formula  symmetry  case  expt.  functional  mean atomic volume [A^3/atom]
rhombohedral BGa3P4  R3m, no. 160  at 5 GPa  -  r²SCAN  17
wurtzite AlAs  P63mc  -3.6% uniaxial strain along [0001]  unstrained AlAs (F-43m): volume 22.67 Å³/atom (diffraction)  r²SCAN  22
tetragonal AlB4N5  I-4m2, no. 119  uniaxial strain ε = +2% along [110]  -  PET-MAD-S 1.6 (machine-learned potential)  7
monoclinic As4Rh4SSe3  Cm, no. 8  -  -  MACE-MPA-0 (machine-learned potential)  18
monoclinic MgO6Sr2Te  C2/m, no. 12  -  -  r²SCAN  12
monoclinic BiPb2SbSe5  Cm, no. 8  -  -  SCAN  30
monoclinic CoFe2Pt3  P2/m, no. 10  -  -  GGA-PBEsol  13
Pb7SnTe8  P4/mmm  -  -  GGA-PBEsol  33
monoclinic PdS4Si  C2/m, no. 12  -  -  r²SCAN+D3(BJ)  18
orthorhombic Ag4BaGe2Si2Sr  Amm2, no. 38  +3% biaxial strain parallel to (001)  -  r²SCAN  22
tetragonal AlNaSe2  I4/mcm, no. 140  -  AlNaSe2 (C2/c): volume 24.88 Å³/atom (diffraction)  r²SCAN  23
tetragonal K2O4Te  I4/mmm, no. 139  -  K2O4Te (Pnma): volume 18.52 Å³/atom (diffraction)  SCAN+rVV10  15